formula, symmetry, system, theory, remark, result, measured
lutetium scandium aluminum oxide (LuScAl2O6), #31, -, G₀W₀@r2SCAN, -, lowest direct Eg^QP (G0W0 from r2SCAN) 8.08 eV; lowest direct bandgap relative to the fundamental bandgap (one-shot GW from r2SCAN) 0.14 eV, -
copper scandium sulfide (Cu2ScS2), #164, -, r2SCAN+rVV10, -, ρ_calc 5.10 g/cm^3; energy above the lowest-energy combination of other phases 326 meV/atom; atomization energy per atom 4.60 eV/atom; density of states at the Fermi level 0.55 per eV per atom, -
Ca2OsH6, Fm-3m, interstitial H, "the study of a defect (r2SCAN, against HSE06's band edges)", -, defect formation energy at mid-gap under the most favorable growth conditions 1.18 eV, -
vanadium chromium carbide (VCr2C2), #63, -, r2SCAN, -, V/N 9.6 Å³ per atom, volume = 9.27 Å³/atom (diffraction)
intermetallic ZrPdAu, #62, -, r2SCAN, -, ρ_calc 12.18 g/cm^3; energy above the lowest-energy combination of other phases 10 meV/atom; atomization energy per atom 5.19 eV/atom; density of states at the Fermi level 0.37 per eV per atom, -
B-doped diamond (C) grown at 1410 °C with a dopant concentration of 10^18.25 cm⁻³, -, -, VASP (PBEsol with hybrid band edges), "in holes, at the solubility limit", base-10 logarithm of the doping limit per cm³ 16.84, -
NiPdO4, P2/m, -, HSE06, -, computed minimum direct band gap 1.14 eV, -
Na3MgSbTe, #129, -, r2SCAN+rVV10, -, V/N 29.7 Å³ per atom, -
RaPdAs, P213, -, r2SCAN, -, formation enthalpy -0.96 eV/atom, -
scandium antimonide (Sc5Sb3), #129, -, PBEsol, the magnetic order is undecided, net magnetic moment μ 0.07 μB per atom, -
sodium cadmium sulfide (Na2CdS2), #164, -, r2SCAN, -, hydrogenic donor ionization energy ED 14.35 meV; effective donor Bohr radius aD 30.5 Å; ε_static (point-charge screening) 16.4, -
LiCrGe2O6, Cm, -, r2SCAN+U, -, ρ_calc 5.30 g/cm^3; energy above the lowest-energy combination of other phases 55 meV/atom, -